Simulation summary

formula	symmetry	case	functional	remark	result	measured
Rh₂Ni₃	Immm	-	HSE06	doubtful: the cell isn't fully relaxed	volume 12.4 Å³/atom	-
MnNi₄	I4/m	-	r2SCAN	-	density of states within about 0.4 eV of the Fermi level 0.821 states/eV per atom; spin polarisation near the Fermi level -60.66 %; shear modulus (Hill average) 90.37 GPa; Young's modulus (Hill average) 233.6 GPa; elastic constant C11 287.4 GPa; elastic constant C12 119.5 GPa	MnNi4 (alloy, Fm-3m): Young's modulus = 191 GPa (nanoindentation)
MgZn2SeTe2	Imm2	-	r2SCAN	-	calculated band gap 2.14 eV	-
Hf₂CAl	R3m	-	HSE06	-	density of states within about 0.2 eV of the Fermi level 0.206 states/eV per atom; mean Fermi velocity 6.982 10⁵ m/s	-
FeZn₃Te₄	P4̄2m	-	PBEsol+DMFT	-	largest lasting moment of a d shell in the paramagnet 3.794 μB; largest instantaneous moment of a d shell 3.830 μB	-
argutite (GeO₂)	-	(110) in-plane biaxial strain of -1.5%	rigid-ion Morse (force field)	-	energy relative to the unstrained cell 8.783 meV/atom; mean in-plane stress, positive in tension -10.26 GPa	-
Sc₂AlN₃	P3̄m1	(0001) in-plane biaxial strain of -1%	TASK	-	calculated band gap 1.16 eV	-
orthorhombic CuGeO₃	-	(001) in-plane biaxial strain of -1%	HSE06+D3(BJ)	not the ground state	largest spin moment on one atom 0.775 μB; energy relative to the unstrained cell 1.417 meV/atom; mean in-plane stress, positive in tension -1.956 GPa	-
Ti₂ZnN	P6₃/mmc	uniaxial strain ε = +1.2% along [11̄00]	HSE06	-	density of states within about 0.2 eV of the Fermi level 0.328 states/eV per atom; energy relative to the unstrained cell 1.819 meV/atom; uniaxial stress, positive in tension 3.709 GPa	-
ordered In₀.₅Ga₀.₅As₀.₅Sb₀.₅	R3m	-	r2SCAN	-	density of states within about 0.2 eV of the Fermi level 0.040 states/eV per atom	-
LiLuC₂O₆	R3̄	-	r2SCAN+D4	-	static dielectric constant 10.4	-
ordered In₀.₇₅Al₀.₂₅As	Pm	-	PBEsol	-	volume 26.7 Å³/atom	-
A-type Y₂O₃	P3̄m1	applied [0001]–[112̄0] shear of +3.6%	r2SCAN+D3(BJ)	-	lowest optical phonon at the zone centre (negative if imaginary) 141.7 cm⁻¹; mean electronic relative permittivity 4.120; long-wavelength refractive index (mean over directions) 2.030	unstrained Y2O3 (Ia-3): electronic permittivity = 3.64, refractive index = 1.92 (at 589 nm)
BaIn₄Ge₂Si	P4/mmm	-	HSE06	-	calculated band gap 0.00 eV	-
ordered Mg₀.₅Zn₀.₅O	P4/nmm	under 4.5 GPa	PBEsol	-	calculated smallest direct gap 3.169 eV	Mg0.5Zn0.5O (alloy, P63mc): band gap = 4.5 eV (film)
NiAu	R3̄m	-	HSE06	-	density of states within about 0.4 eV of the Fermi level 0.243 states/eV per atom; spin polarisation near the Fermi level 1.37 %; largest spin moment on one atom 1.244 μB	-
FeCu₃Si₆N₆	P3̄1m	-	r2SCAN	-	volume 20.4 Å³/atom	-
Ti₂AlC	R3̄m	-	PBEsol	-	volume 13.7 Å³/atom	-
Ba4CaSe5	I4/mmm	-	PBEsol	-	bulk modulus 41 GPa	-
Mg4Zn2S4TeSe	Cm	+3% shear strain between [001] and [010]	HSE06	-	mean distance to the nearest neighbour 2.428 Å; shortest distance from Se to its first shell of neighbours 2.479 Å; longest distance from Se to its first shell of neighbours 2.599 Å	-
ScCuSeTe	R3̄m	-	MACE-MPA-0 (machine-learned potential)	-	formation energy -0.92 eV/atom	-
CaRh₃GaGe	P6̄m2	-	SevenNet-0 (machine-learned potential)	-	volume 17.7 Å³/atom	-
BaC₂	C2/m	at the lattice parameters of CaC₂	DD-r2SCANH	doubtful: a control may not isolate what it is meant to, or may not be quite as described	calculated smallest direct gap 2.787 eV	-
ZnSi	R3̄m	at the lattice parameters of ZnAl	r2SCAN	doubtful	mean Fermi velocity 11.30 10⁵ m/s	-